First-principles data

formula, space group, system, lab value, functional, remark, result
Föppl-structure dilithium peroxide, -, "biaxial ε_∥ = +0.8%, (0001) plane", unstrained LiO (P63/mmc): volume 8.47 Å³/atom (diffraction), DFT-r2SCAN, -, volume 8.0 A^3/atom
ordered Mg₀.₄Cd₀.₂Zn₀.₄Se, #119, same cell size and shape as Mg₂CdZn₂S₅, -, DFT-PBEsol, -, calculated electronic band gap 1.98 eV
TaNi4Cu, F-43m, -, -, DFT-r2SCAN, -, a 6.553 angstrom; calculated density 11.31 g/cc; mean nearest-neighbor separation 2.443 angstrom
bismuth aluminum fluoride BiAlF₆, #148, -, -, SevenNet-l3i5 (machine-learned potential), without LO-TO splitting, ω_max(Γ) 600 cm-1
RbLiSeO₄, #216, -, -, DFT-r2SCAN, -, heat of formation -1.56 eV/atom
TiSn3O8, Immm, -, -, DFT-r2SCAN, -, highest Γ-point phonon frequency of the simulation cell 772.4 cm-1; excess enthalpy over a mechanical mixture of P42/mnm TiO₂ and P42/mnm SnO₂ 24.09 meV atom⁻¹
intermetallic PtAu₂Al, #140, -, -, r²SCAN+SOC, -, density of electronic states g(E) within roughly 0.4 eV on either side of the Fermi level 0.368 states/eV per atom
Po₃TeSe₈, #5, -, -, rVV10, -, Voigt–Reuss–Hill shear modulus 17.23 GPa; VRH-averaged elastic modulus E 43.62 GPa; highest Γ-point phonon frequency of the simulation cell 164.1 cm-1; excess enthalpy over a mechanical mixture of C2 TeSe₂ and C2 PoSe₂ 4.222 meV atom⁻¹; ν_H 0.266
YTlSTe, #160, -, -, DFT-PBEsol, without LO-TO splitting, ω_max(Γ) 215 cm-1
rubidium silver hafnium fluoride RbAgHfF₆, #149, -, -, DFT-HSE06, without LO-TO splitting, ω_max(Γ) 576 cm-1
ZnIn₄As₄S, #160, -, -, DFT-PBEsol, without LO-TO splitting, ω_max(Γ) 297 cm-1
B2 CoGa, Pm-3m, +2% uniaxial strain along [001], -, DFT-r2SCAN, "doubtful: the average over energy may be far from the value at the Fermi level itself, and can even change the other way", density of electronic states g(E) within roughly 0.2 eV on either side of the Fermi level 0.573 states/eV per atom; Fermi-surface average of v_F 2.792 10⁵ m/s